DFT results

When SnSiS4 (I-4) is calculated with r²SCAN, the density ρ is 2.997 g/cm3, the average nearest-neighbor distance is 2.176 Å, the a is 5.746 Å, the cell length c is 9.233 Å and the Sn-site bond length averaged over the 4 nearest neighbours is 2.422 Å.
We ran r²SCAN on WAsO4 (Amm2) and found that its density ρ is 5.704 g/cm3, its unit-cell edge length b is 5.349 Å, its cell length c is 5.407 Å and its As-site bond length averaged over the 6 nearest neighbours is 2.807 Å.
We ran r²SCAN on Ga3Al2N2As3 (R3m) and found that its density ρ is 4.775 g/cm3, its average nearest-neighbor distance is 2.144 Å, its a is 3.691 Å, its cell length c is 45.62 Å and its As-site bond length averaged over the 4 nearest neighbours is 2.377 Å.
We ran r²SCAN on BaSO4 (I41/amd) and found that its density ρ is 4.024 g/cm3, its average nearest-neighbor distance is 1.684 Å, its a is 7.551 Å, its cell length c is 6.757 Å and its Ba-site bond length averaged over the 8 nearest neighbours is 2.741 Å. As measured, BaSO4 (barite, Pnma) has a density of 4.5 g/cm³ (pure).
When KLiBeTe2 (P3m1) is calculated with r²SCAN, the density ρ is 3.788 g/cm3, the average nearest-neighbor distance is 2.715 Å, the a is 4.381 Å, the cell length c is 8.181 Å and the Be-site bond length averaged over the 4 nearest neighbours is 2.628 Å.
When InBr (Cmcm) is calculated with HSE06, the density ρ is 4.776 g/cm3, the average nearest-neighbor distance is 2.999 Å, the a is 4.607 Å, the unit-cell edge length b is 12.60 Å, the cell length c is 4.664 Å and the Br-site bond length averaged over the 5 nearest neighbours is 3.253 Å. In the lab, it shows a density of 4.96 g/cm³ (orthorhombic, 298 K) and a = 4.46, b = 12.39, c = 4.73 Å (diffraction, on the paper's own axes).
We ran r²SCAN on NaTlBa2Br6 (R3) and found that its density ρ is 4.072 g/cm3, its average nearest-neighbor distance is 3.082 Å, its a is 8.085 Å, its cell length c is 21.21 Å and its Na-site bond length averaged over the 6 nearest neighbours is 3.028 Å.
We ran r²SCAN on Zr4AuCu (I422) and found that its density ρ is 8.592 g/cm3, its average nearest-neighbor distance is 2.792 Å, its a is 6.810 Å, its cell length c is 5.213 Å and its Au-site bond length averaged over the 10 nearest neighbours is 2.829 Å.